Computed values

| compound | space group | case | observed | theory | remark | result |
|---|---|---|---|---|---|---|
| tetragonal BaTiO3 | P4mm | -4.5% uniaxial strain along [001], other dimensions held | - | GLLB-SC | - | hole mass (harmonic mean over directions) 1.363 m_e |
| K2PbSnO3 | C2 | - | - | LAK | - | hole mass (harmonic mean over directions) 0.264 m_e |
| SrSb2O6 | P-31m | on the lattice of SrBi2O6 | - | MS2 | - | hole mass (harmonic mean over directions) 4.124 m_e |
| ordered Sn0.25Si0.25Ge0.5 | I-42d | (001) in-plane biaxial strain of -1.5% | - | DFT-PBE | - | hole mass (harmonic mean over directions) 0.082 m_e |
| CaPbZr2O6 | Pmm2 | - | - | DFT-r2SCAN | doubtful | hole mass (harmonic mean over directions) 2.514 m_e |
| ordered PbGe0.5Si0.5O4 | Pm | - | - | DFT-PBEsol | doubtful: the gap is so narrow that the bands may be inverted | hole mass (harmonic mean over directions) 2.481 m_e |
| Sn3SSe5 | R3 | biaxially strained by +1.5% in the (0001) plane, cell otherwise fixed | - | LAK | - | hole mass (harmonic mean over directions) 0.616 m_e |
| ordered SrBr1.5I0.5 | P-6m2 | biaxially strained by +2.25% in the (10-10) plane, cell otherwise fixed | - | DFT (LDA) | - | hole mass (harmonic mean over directions) 2.669 m_e; mean in-plane stress, positive in tension 1.210 GPa |
| GaAl2N3 | P3m1 | (0001) in-plane biaxial strain of -3% | - | DFT-PBEsol | - | hole mass (harmonic mean over directions) 0.670 m_e |
| 10H-ZnS | P63mc | - | ZnS (phase not stated): hole mass = 0.58 m_e (300 K, zincblende and wurtzite not distinguished) | DFT (LDA) | - | hole mass (harmonic mean over directions) 0.349 m_e |
| Cd2HgZnS4 | P3m1 | +1.6% biaxial strain in the (0001) plane, other dimensions held | - | PBE+D3(BJ) | - | hole mass (harmonic mean over directions) 0.252 m_e; energy relative to the unstrained cell 4.735 meV/atom; mean in-plane stress, positive in tension 1.898 GPa |
| ordered Cd0.2Mg0.8O | I-4m2 | (001) in-plane biaxial strain of -2.4% | - | SCAN | doubtful | hole mass (harmonic mean over directions) 1.562 m_e |
| KSbO2 | C2/c | - | - | DFT-PBEsol | - | hole mass (harmonic mean over directions) 1.978 m_e |
| CsI | Fm-3m | - | - | revPBE | - | hole mass (harmonic mean over directions) 1.422 m_e |
| Si3GeN4SeO | P1 | (100) in-plane biaxial strain of +1.5% | - | DFT-PBEsol | doubtful: the cell isn't fully relaxed | hole mass (harmonic mean over directions) 3.307 m_e; energy relative to the unstrained cell 5.743 meV/atom; mean in-plane stress, positive in tension 4.613 GPa |
| InGaAl2AsP2Sb | Pm | +0.75% shear strain between [001] and [010] | - | WC | doubtful: the gap is so narrow that the bands may be inverted | hole mass (harmonic mean over directions) 0.152 m_e |
| CuCrO2 | C2/m | +0.8% uniaxial deformation along [001] | CuCrO2 (R-3m): ordered moment = 2.8 μB (for Cr, give or take 0.2, the largest moment of an elliptical helix, at 5 K, by neutron diffraction, on a single crystal) | DFT-r2SCAN | - | hole mass (harmonic mean over directions) 1.540 m_e; largest spin moment on one atom 2.805 μB |
| Ruddlesden-Popper Sr2SnO4 | I4/mmm | (001) in-plane biaxial strain of -0.5% | - | DFT-PBEsol | - | hole mass (harmonic mean over directions) 1.317 m_e; energy relative to the unstrained cell 0.624 meV/atom; mean in-plane stress, positive in tension -1.145 GPa |
| ordered Sn0.2Si0.8C | R3m | +0.8% uniaxial deformation along [0001] | - | GFN1-xTB (tight binding) | - | hole mass (harmonic mean over directions) 1.141 m_e; energy relative to the unstrained cell 0.913 meV/atom; uniaxial stress, positive in tension 3.137 GPa |
| MoWS4 | P-6m2 | - | - | optB88-vdW | - | hole mass (harmonic mean over directions) 0.728 m_e |
| YAl7N8 | P4/mmm | - | - | DFT-PBEsol | doubtful: the gap is so narrow that the bands may be inverted | hole mass (harmonic mean over directions) 0.614 m_e |
| Cd2BeS2Se | P3m1 | - | - | PBE+D3(BJ) | - | hole mass (harmonic mean over directions) 0.372 m_e |
| Sc2Se2Te | - | nanosheet, under an in-plane biaxial strain of +1.2% | - | DFT-r2SCAN | - | hole mass (harmonic mean over directions) 0.212 m_e; energy relative to the unstrained cell 2.639 meV/atom; mean in-plane stress, positive in tension 1.250 N/m |
| BiSbTe3 | Cc | - | BiSbTe3 (R-3m): hole mass = 0.14 m_e (single crystal, cyclotron mass, p-type metallic sample, Shubnikov-de Haas oscillations) | DFT-PBE | doubtful: the gap is so narrow that the bands may be inverted | hole mass (harmonic mean over directions) 0.573 m_e |
| Al2SbAs | Pmn21 | - | - | DFT-r2SCAN | - | hole mass (harmonic mean over directions) 0.334 m_e |
| GaAl2Sb3 | Cc | - | - | DFT-PBEsol | - | hole mass (harmonic mean over directions) 0.128 m_e |
| KY2CuS4 | Cmcm | (001) in-plane biaxial strain of -1% | - | DFT-PBEsol | - | hole mass (harmonic mean over directions) 0.639 m_e; energy relative to the unstrained cell 1.671 meV/atom; mean in-plane stress, positive in tension -1.232 GPa |
| Ba3HfSn2O9 | Cmmm | - | - | DFT-PBE | doubtful | hole mass (harmonic mean over directions) 1.105 m_e |
| YAlO3 | Imma | (001) in-plane biaxial strain of +1% | - | DFT-PBEsol | doubtful | hole mass (harmonic mean over directions) 1.039 m_e |
| smithsonite (ZnCO3) | R-3c | under an applied pressure of 5 GPa | - | DFT-PBE | - | hole mass (harmonic mean over directions) 1.679 m_e |
| ordered ZnS0.8Se0.2 | I-4m2 | (001) in-plane biaxial strain of +2.4% | - | DFT-r2SCAN | - | hole mass (harmonic mean over directions) 0.413 m_e; energy relative to the unstrained cell 6.285 meV/atom; mean in-plane stress, positive in tension 2.093 GPa |
| ordered MgS0.5Se0.5 | R3m | - | - | optB86b-vdW+U | doubtful | hole mass (harmonic mean over directions) 0.586 m_e |